Calculated properties

When the (0001) surface of Au3Cs [R-3m, rhombohedral] is calculated with r2SCAN+rVV10, the work function is 1.48 eV.

We ran HSE06 hybrid DFT on As2Be3Se2Si [P-4m2, tetragonal] and found that its least vertical distance from the electrons' band to the next, near its edge, in HSE06, up to 5 eV is 0.11 eV.

We ran a calculation of effective masses (r2SCAN on HSE06's structure, without spin-orbit coupling) on CdGa2Li2O5 [C222, orthorhombic] and found that its holes' distance to the next band at their edge is 0.03 eV.

We ran r2SCAN meta-GGA on NiSiZn [P4/nmm, tetragonal] and found that its density is 6.13 g/cm³, its energy above competing phases is 106 meV/atom, its cohesive energy is 3.84 eV/atom and its states at Fermi level is 0.38 per eV per atom.

When Mg2PdAgGeSb [I212121] is calculated with r2SCAN+rVV10, for the best-conducting or the mean polarisation, the energy of the lowest plasmon for the best-conducting or the mean polarisation is 2.14 eV.

When PbBi4Mg2Ti3O15 [R3c] is calculated with r2SCAN with the gap of HSE06, with independent particles, the highest principal refractive index at 450 nm is 2.58.

When LaTiO2N (lanthanum titanium oxynitride) [Ima2, orthorhombic] is calculated with r2SCAN meta-GGA, the net magnetic moment is 0.00 μB/atom.

When the (041) surface of H4Mg3O [Cmcm, orthorhombic] is calculated with r2SCAN+rVV10, the surface energy is 0.67 J/m2.

We ran r2SCAN meta-GGA on LiAl3B8 [P6/mmm] and found that its formation energy is -0.15 eV/atom.

We ran r2SCAN meta-GGA on O7Sn4 [P2/m, monoclinic] and found that its shear modulus is 63 GPa and its Young's modulus is 160 GPa.

When Ca3Mg6Si5 [P6_3/m, hexagonal] is calculated with the study of doping limits (r2SCAN, against HSE06's band edges), the p-type doping limit above the valence-band top is -0.26 eV and the n-type doping limit below the conduction-band bottom is -0.50 eV.

We ran r2SCAN meta-GGA on Al7N5O3 [R3m, rhombohedral] and found that its net magnetic moment is 0.00 μB/atom.

When Al2Li4Nb4O25Ti5 [P1, triclinic] is calculated with HSE06 hybrid DFT, the computed band gap is 3.99 eV.

We ran r2SCAN meta-GGA on C2NSc2W [P6_3/mmc, hexagonal] and found that its density is 7.74 g/cm³, its energy above competing phases is 20 meV/atom, its cohesive energy is 7.03 eV/atom and its states at Fermi level is 0.53 per eV per atom.

When BeSiB2S6 [C2] is calculated with r2SCAN+rVV10, the net magnetic moment is 0.00 μB/atom.

When Os3Se4Te2 [Pbca, orthorhombic] is calculated with r2SCAN+rVV10, the shear modulus is 106 GPa and the Young's modulus is 261 GPa.

When InPSi2 [Pmm2, orthorhombic] is calculated with DD-r2SCANH with spin-orbit coupling, the excess of the least direct gap over the band gap by DD-r2SCANH is 0.00 eV.

We ran r2SCAN meta-GGA on LaO5Tc [P4/nmm, tetragonal] and found that its formation energy is -2.30 eV/atom.

We ran r2SCAN meta-GGA on PtB (platinum monoboride) [P6_3/mmc, hexagonal] and found that its formation energy is 0.07 eV/atom.

We ran r2SCAN meta-GGA on B2Ba3O12Ti3 [P-62m, hexagonal] and found that its electronic permittivity by r2SCAN is 4.59.

When O7Ru2Sr2 [Cmc2_1, orthorhombic] is calculated with r2SCAN meta-GGA (remark: without LO-TO splitting), the highest zone-center phonon frequency is 805 cm-1.

We ran r2SCAN meta-GGA on DyZnGa [P-6m2] and found that its volume is 19.7 Å³/atom.

We ran r2SCAN meta-GGA on chalcopyrite BCuTe2 and found that its formation energy is 0.12 eV/atom.

We ran r2SCAN+rVV10 on Lu2PSe [P4/mmm] and found that its net magnetic moment is 0.00 μB/atom.

We ran an index that was given by hand on In2N4SnZn [Pmn2_1, orthorhombic] (gap: HSE06, wavelength: 193, period: 100, width: 30, height: 150) (remark: a lower bound, with an index that was given by hand) and found that its wire-grid extinction ratio at 193 nm is 64.4 dB.

When TaO2 (tantalum dioxide) [C2/m, monoclinic] is calculated with r2SCAN+rVV10, the computed band gap is 0.00 eV. In experiments on TaO2 (P42/mnm), the band gap is 0.3 eV (film, spectroscopic ellipsometry).

We ran r2SCAN meta-GGA on the (201) surface of L10 NiPt [P4/mmm] and found that its surface energy is 2.01 J/m2.

When CdGaAsS [R3m] (wavelength: 530, thickness: 600, diameter: 10, bias: 0.5, gap: HSE06, bands: semilocal, electron mobility: 1200, hole mobility: 31) is calculated with a device simulation on DFT inputs (remark: with an input set by hand), the mobility of electrons in the photodiode is 1200.0 cm²/(V s) and the mobility of holes in the photodiode is 31.0 cm²/(V s).

We ran AMSET without the carriers' screening of phonons (r2SCAN's bands fitted to HSE06's, with spin-orbit coupling) on AgCu5O3 [P-3m1, trigonal] (temperature: 600, bands: hse06, carriers: holes, doping: 19) and found that its Seebeck coefficient with 10¹⁹ holes per cm³ at 600 K by AMSET is 475 μV/K, its peak power factor with holes at 600 K by AMSET is 6.1 μW/(cm K²), its peak power factor with holes at 600 K by AMSET along the best axis is 7.2 μW/(cm K²), its ratio of the best axis's peak power factor with holes at 600 K by AMSET to the worst axis's at that doping is 1.9 and its peak figure of merit with holes at 600 K for an assumed lattice is 0.27.

We ran r2SCAN+U on CaFeNbO6Pb [R3, rhombohedral] and found that its shear modulus is 66 GPa and its Young's modulus is 171 GPa.

We ran linear response in r2SCAN on LiLaMg2 [P4/nmm] and found that its electron-phonon coupling λ in r2SCAN is 0.20.

We ran Boltzmann equation in the hybrid HSE06 on SnGeSi2 [Pna21] and found that its share of the lattice thermal conductivity that is tunnelling between modes at 300 K by the Boltzmann equation in HSE06 is 0.24 %, its ratio of the best direction's lattice thermal conductivity to the worst's at 300 K by the Boltzmann equation in HSE06 is 1.08, its lattice thermal conductivity in its worst direction at 300 K by the Boltzmann equation in HSE06 is 26.75 W/(m K), its mean width of the phonons, as a share of their frequency, at 300 K by the Boltzmann equation in HSE06 is 0.39 % and its mean lattice thermal conductivity in HSE06 at 300 K is 28.1 W/(m K).